{"formula": "Al6NiRh3", "sg": "Amm2", "case": "under an applied pressure of 12 GPa", "xc": "vdW-DF-C09", "calculated electronic band gap [eV]": 0.00}
{"formula": "NbHfSe2Te2", "sg": "C2/m", "case": "-1% isotropic strain within the (100) plane", "xc": "HSE06", "calculated electronic band gap [eV]": 0.00}
{"formula": "MnCdS2", "sg": "Cm", "observed": "Mn0.5Cd0.5S (alloy): optical gap 2.24 eV (powder, direct-gap plot, (αhν)^2, diffuse reflectance Tauc plot)", "xc": "HSE06", "calculated electronic band gap [eV]": 2.64}
{"formula": "V2CrP6", "sg": "P6/mmm", "xc": "r²SCAN+SOC", "calculated electronic band gap [eV]": 0.00}
{"formula": "H4MnO2F2", "sg": "C2/m", "case": "in the H4CuO2F2 lattice", "xc": "HSE12s", "calculated electronic band gap [eV]": 5.25}
{"formula": "Pd2PtFeMn2", "sg": "P4mm", "case": "uniaxially strained by +1.5% along [110]", "xc": "r2SCAN", "remark": "not the ground state", "calculated electronic band gap [eV]": 0.00}
{"formula": "CrNb3", "sg": "P63/mmc", "xc": "HSE06", "calculated electronic band gap [eV]": 0.00}
{"formula": "Mn2HfAsP", "sg": "P4/mmm", "xc": "PBEsol", "calculated electronic band gap [eV]": 0.00}
{"formula": "C10H12N2O8Te2", "sg": "P-1", "xc": "r²SCAN+D3(BJ)", "calculated electronic band gap [eV]": 2.89}
{"formula": "InBr", "sg": "Cmcm", "case": "-4.5% equibiaxial strain in (010), other strain components zero", "observed": "unstrained InBr (Cmcm): band gap 2.13 eV (single crystal, 2 K, wavelength-modulated absorption)", "xc": "AM05", "calculated electronic band gap [eV]": 0.42}
{"formula": "Cr2LaSi2", "sg": "I4/mmm", "case": "uniaxially strained by +0.8% along [110]", "xc": "BEEF-vdW", "calculated electronic band gap [eV]": 0.00}
{"formula": "HfSnS2Se2", "sg": "P-3m1", "xc": "r²SCAN+rVV10", "calculated electronic band gap [eV]": 0.49}
{"formula": "Al2NP", "sg": "R3m", "xc": "HSE06", "calculated electronic band gap [eV]": 0.32}
{"formula": "TiZr2C2", "sg": "Immm", "case": "+3% biaxial strain in the (001) plane", "xc": "r²SCAN+SOC", "calculated electronic band gap [eV]": 0.00}
{"formula": "LaNaK2F6", "sg": "I4/m", "xc": "HSE06", "calculated electronic band gap [eV]": 8.19}
{"formula": "AuSe", "sg": "I4/m", "observed": "AuSe (α, C2/m): band gap 0.6 eV (bulk)", "xc": "HSE06", "calculated electronic band gap [eV]": 0.00}